Computed values

Calculations on ZnPb$_2$MgTe$_4$ (I-4) with TASK yield a hole effective mass m$_h$* harmonically averaged over directions of 0.615 m₀. With HSE06, we obtain for Ga$_3$InN$_2$As$_2$ (Cm) (external pressure of 3 GPa) a density of states within about 0.2 eV of the Fermi energy of 0.044 states/eV per atom. In the lab, CuPd (Pm-3m) shows a volume of 13.34 Å³/atom (diffraction). Calculations on B2 CuPd (Pm-3m) with AM05 yield a mean atomic volume of 12.9 Å³/atom. With PBEsol, we obtain for FeIr4In3 (P4/mmm) a net magnetic moment μ of 0.51 μB/atom. With ωB97X, we obtain for C$_2$H$_6$Cl$_5$SeTa (Cmc2$_1$) a calculated lowest direct bandgap of 8.171 eV. With r2SCAN+SOC, we obtain for Zr3GaC (Pm-3m) a density of states within about 0.2 eV of the Fermi energy of 0.433 states/eV per atom. Calculations on In$_4$Pt$_3$Pd (Im-3m) with r2SCAN+SOC yield a density of states within about 0.2 eV of the Fermi energy of 0.320 states/eV per atom. Calculations on AgCaTeF (P4/nmm) (uniaxial strain ε = +1% along [001]) with r2SCAN yield an elastic strain energy of 0.268 meV/atom and a tension-positive uniaxial stress of 0.518 GPa. With HSE06+D3(BJ), we obtain for montroydite (mercuric oxide) a calculated lowest direct bandgap of 2.710 eV and a median optical excitation energy of 6.870 eV. With HSE06+D3, we obtain for C$_3$H$_9$ClSi (P2$_1$/m) (external pressure of 1.5 GPa) a calculated band gap of 7.59 eV. With rVV10, we obtain for C$_6$H$_{16}$Al$_2$Cl$_4$N$_2$ (P-1) (external pressure of 0.5 GPa) a calculated lowest direct bandgap of 5.499 eV. With HSE06, we obtain for Zn$_3$P$_2$O$_8$ (P-1) (uniaxial strain ε = -1.5% along [010]) a calculated band gap of 5.29 eV. In experiments on Al2Te3 (phase not stated), the band gap is 2.4 eV. With r2SCAN, we obtain for aluminum telluride (I4$_1$md) a calculated band gap of 2.09 eV. With PET-MAD-S 1.6 (machine-learned potential), we obtain for CaBaSeTe (R3m) a C$_{44}$ of 30.55 GPa, a ν (Hill average) of 0.262, a longitudinal acoustic velocity (polycrystalline average) of 3.873 km/s, a transverse sound velocity v$_t$ of the polycrystalline aggregate of 2.199 km/s and a Debye temperature from elastic constants of 224.2 K. Calculations on Zn$_3$Pb$_2$STe$_4$ (R3m) (at the lattice parameters of Cd$_2$Zn$_3$STe$_4$) with PBEsol yield a calculated lowest direct bandgap of 0.632 eV. With HSE06, we obtain for CoAg5 (Cmmm) (remark: not the ground state) a calculated band gap of 0.00 eV. With r2SCAN, we obtain for SnAg$_2$SSe$_2$ (Cmc2$_1$) (remark: doubtful: the gap is so narrow that the bands may be inverted) an average electron effective mass of 0.06 m₀. With SCAN+rVV10, we obtain for Pt$_3$TiSe$_6$Te$_2$ (P3m1) an E$_f$ of -0.67 eV atom⁻¹. As measured, C20H12N4S4 (C2/c) has a = 11.796, b = 8.562, c = 18.814 Å (single crystal, 293 K, single-crystal X-ray diffraction, on the paper's own axes). With r2SCAN+D3(BJ), we obtain for C$_{20}$H$_{12}$N$_4$S$_4$ (C2/c) a lattice constant a of 11.67 Å, a unit cell dimension b of 8.518 Å, a volumetric mass density of 1.662 g/cm^3, a mean nearest-neighbour distance of 1.253 Å and a ∠(a, c) of the conventional cell of 104.8 degrees. With LDA, we obtain for Al$_6$InSb$_7$ (R3) (remark: doubtful) an average electron effective mass of 0.30 m₀. Calculations on Mn$_2$NbZr$_2$ (Immm) with r2SCAN yield a compression modulus of 156 GPa. With r2SCAN+rVV10, we obtain for Sb$_6$SeS$_5$ (P1) (external pressure of 2 GPa) a density of states within about 0.4 eV of the Fermi energy of 0.137 states/eV per atom. Calculations on YCaSeS (P4mm) with LDA yield a density of states within about 0.2 eV of the Fermi energy of 0.284 states/eV per atom. With PBEsol, we obtain for ZrCuLa$_3$S$_7$ (P6$_3$) (+2.4% (10-10) biaxial strain) a mean atomic volume of 23.3 Å³/atom. With r2SCAN, we obtain for CoRuZrGe (F-43m) a net magnetic moment μ of 0.25 μB/atom. Calculations on MnGa$_4$CuSe$_8$ (R3m) (at the lattice parameters of CuIn$_4$MnSe$_8$) with PBEsol yield a net magnetic moment μ of 0.27 μB/atom. With GW (G₀W₀@HSE06), we obtain for Al$_2$TeSe (P3m1) a calculated lowest direct bandgap of 2.731 eV. Experiment gives CH7N7O4 (Pc) at ambient pressure a volume of 9.59 Å³/atom (293 K, diffraction). With HSE06+D3(BJ), we obtain for CH$_7$N$_7$O$_4$ (Pc) (external pressure of 4 GPa) a mean atomic volume of 7.9 Å³/atom. As measured, unstrained ZnTe (F-43m) has an electron mass of 0.12 m_e (weighted average over directions). Calculations on hexagonal zinc telluride (P6$_3$mc) (-3% (11-20) biaxial strain) with r2SCAN yield an average electron effective mass of 0.20 m₀. With PBEsol, we obtain for AgSr$_2$O$_2$Cl (R-3m) a compression modulus of 55 GPa. With SevenNet-0 (machine-learned potential), we obtain for Hg$_3$BeTe$_4$ (P-4m2) a C$_{44}$ of 13.53 GPa, a ν (Hill average) of 0.378, a longitudinal acoustic velocity (polycrystalline average) of 2.739 km/s, a transverse sound velocity v$_t$ of the polycrystalline aggregate of 1.214 km/s and a Debye temperature from elastic constants of 127.7 K. With PBEsol, we obtain for Ni$_3$RuSi$_2$ (P-6m2) a mean atomic volume of 11.4 Å³/atom.